First-principles data

Q: What does HSE06 give for Fe at the Cu position (FeCu) (next to 10 Cu and 2 In) in cubic InCu7 (Fm-3m) (site fraction 1/28)?
A: The density of states within about 0.4 eV of the Fermi energy is 0.201 states/eV per atom, the degree of spin polarisation around E_F is -8.43 % and the max. atomic spin moment m_s is 3.076 μ_B.

Task: estimate the r2SCAN result for monoclinic Zn2Ba3P4 (C2/m).
Answer: cell volume per atom 25.9 Å3/atom

Q: What does r2SCAN-L give for Cu at the Co position (CuCo) (6-fold site) in hexagonal Al5Co2 (P6_3/mmc) (site fraction 1/8)?
A: The density of states within about 0.4 eV of the Fermi energy is 0.303 states/eV per atom.

Task: estimate the HSE06 result for tetragonal manganese gallium oxide (MnGa2O4) (I-4).
Answer: computed largest energy gap near the Fermi level 2.716 eV, computed energy separation between the highest filled and lowest empty states 2.716 eV and max. atomic spin moment m_s 4.542 μ_B
In experiments on MnGa2O4 (cubic, Fd-3m), the ordered moment is 3.6 μB (for Mn, 4.2 K).

Q: What does r2SCAN give for trigonal Ga3In3P5As (P3m1)?
A: The unit cell dimension a is 4.040 Å and the lattice parameter c is 19.86 Å.

Task: estimate the r2SCAN result for a neutral Na-on-Mg antisite (NaMg) in cubic IrMgNaH6 (F-43m) (calculated in a cell of 36 atoms).
Answer: mean radial displacement of the defect's first coordination shell (positive outward) 0.059 Å and largest atomic shift in the host crystal 0.135 Å

Q: What does WC give for the (0 1 0) monoclinic Be2MgS3 surface (Cc) (d_slab = 10.9 Å) (remark: doubtful: it includes the strain energy of another functional's geometry)?
A: The surface energy σ is 0.78 J m-2.

Q: What does PBEsol+SOC give for a (001) film of Fe4Co3 (about 10 Å thick ({100} on the underlying cubic axes))?
A: The density of states within about 0.2 eV of the Fermi energy is 1.131 states/eV per atom, the max. atomic spin moment m_s is 2.918 μ_B and the largest absolute orbital contribution to an atom's magnetic moment is 0.105 μ_B.

Task: estimate the HSE06 result for the (100) surface of CaMn2NP (Cmcm) (5.3 Å film).
Answer: work function 3.28 eV

Task: estimate the PBEsol+SOC result for tetragonal Mn2YbGe2 (I4/mmm) (remark: 4f moments left out).
Answer: density of states within about 0.2 eV of the Fermi energy 0.624 states/eV per atom, max. atomic spin moment m_s 2.103 μ_B and largest absolute orbital contribution to an atom's magnetic moment 0.017 μ_B
In experiments on Mn2YbGe2 (I4/mmm), the ordered moment is 3.03 μB (powder, for Mn, 10 K, neutron diffraction).

Q: What does r2SCAN give for the neutral H interstitial (H_i) in cubic PdV2 (Fd-3m) (calculated in a cell of 24 atoms)?
A: The largest atomic shift in the host crystal is 0.135 Å.

Q: What does HISS give for a (100) thin film of CuIr (t_film ≈ 11 Å, surface ∥ parent {111}_cubic)?
A: The computed E_g is 0.00 eV.

Task: estimate the r2SCAN+D3(BJ) result for a two-dimensional crystal of rhombohedral ThOI2 (R3m) (4-layer stack).
Answer: mean nearest-neighbour distance 2.826 Å, z_max − z_min of the atomic positions 29.33 Å and average interlayer distance d 8.195 Å

Task: estimate the r2SCAN result for Cd at the Pd position (CdPd) in C11b PdTi2 (site fraction 1/9).
Answer: unit cell dimension a 3.083 Å, lattice parameter c 10.21 Å, ⟨d⟩ from the doped site to its 8 NNs 2.796 Å and relative change in volume per atom 1.573 %

Task: estimate the r2SCAN+D3(BJ) result for a neutral H interstitial in CdZn6S7 (R3m) (42-atom cell) (remark: doubtful: the moment doesn't fit the electron count, so bands are partly filled on this k-mesh).
Answer: net μ_spin per cell 0.875 μ_B and max. atomic spin moment m_s 0.158 μ_B

Task: estimate the PBEsol result for Cd at the La position (CdLa) in rhombohedral perovskite lanthanum gallium oxide (site fraction 1/8) (remark: doubtful).
Answer: net μ_spin per cell 0.270 μ_B and max. atomic spin moment m_s 0.021 μ_B